DFT results

optB86b-vdW predicts that a sheet of MnPTe3 has a density of states within about 0.2 eV of the Fermi level of 0.743 states/eV per atom, a spin polarisation near the Fermi level of -46.72 % and a largest spin moment on one atom of 1.797 μB.
r²SCAN predicts that Pt3Ge [Fm-3m] (at 15 GPa) has a volume of 14.6 Å³/atom.
PBEsol gives clinocervantite (SbO2) a computed band gap of 2.20 eV. Measurements on SbO2 (Pna21) find a band gap of 3.26 eV (powder, UV-vis absorption at room temperature).
PBE predicts that Cu2InGaS4 [I-4] has a volume of 20.9 Å³/atom.
GFN1-xTB (tight binding) predicts that ordered PbSe0.6Te0.4 [C2/m] (under biaxial strain of -1.6% in the (0001) plane) has a volume of 27.3 Å³/atom.
LDA gives YIn3N4 [Pm-3m] a volume of 12.7 Å³/atom.
RPBE predicts that ordered Ga0.5Al0.5P [P3m1] (P3m1-type order, 38% pairs of dissimilar atoms) has a volume of 21.6 Å³/atom.
PET-OMat-S (machine-learned potential) predicts that Mg2NiCd2Zn [F222] (remark: without LO-TO splitting) has a highest zone-center phonon of 275 cm-1.